First-principles data

At the r²SCAN level, RuMo2Se4 (P1) shows a volume of 21.7 Å³ per atom.
According to r²SCAN, AuCuMgPd (P4/nmm) has a volume of 15.1 Å³ per atom.
According to r2SCAN+U, AlCrNa2O4 (P2/m) has a volume of 9.8 Å³ per atom.
At the r2SCAN+rVV10 level, Cl5Cs3Tl2 (I4/m) shows a volume of 31.3 Å³ per atom.
At the r2SCAN+U level, K2Cr3F9 (Cm) shows a volume of 14.2 Å³ per atom.
At the r2SCAN+rVV10 level, NbO2I (Pnma) shows a volume of 21.2 Å³ per atom.
According to r2SCAN+rVV10, RbRu2O5(OH) (Imm2) has a volume of 11.6 Å³ per atom.
According to r2SCAN+U+rVV10, Cl3Cs2I2V (Cmmm) has a volume of 35.4 Å³ per atom.
According to r2SCAN+rVV10, Tl2HgGeTe4 (I-42m) has a volume of 31.6 Å³ per atom. In the lab, Tl2HgGeTe4 (I-42m) shows a volume of 30.85 Å³/atom (175 K, diffraction).
According to r²SCAN, BHgO2 (C2/c) has a volume of 15.3 Å³ per atom.
According to r2SCAN+rVV10, AgAsK2Se4 (Fddd) has a volume of 29.1 Å³ per atom.
At the r2SCAN+rVV10 level, HT-CoLiO2 shows a volume of 7.9 Å³ per atom. In experiments on CoLiO2 (R-3m), the volume is 8.04 Å³/atom (298 K, diffraction).